Computed values

CsLu3O5 in No. 12 | r²SCANh | cell volume per atom: 16.8 Å3/atom
PbI2 in No. 62 | r²SCAN+rVV10 | cell volume per atom: 38.2 Å3/atom; vs experiment: PbI2 (R-3m): volume 41.84 Å³/atom (diffraction)
Mn2VCl6 in No. 162 | r²SCAN+U | cell volume per atom: 21.8 Å3/atom
KIr2In9 in P6/mmm | DFT-r2SCAN | cell volume per atom: 24.8 Å3/atom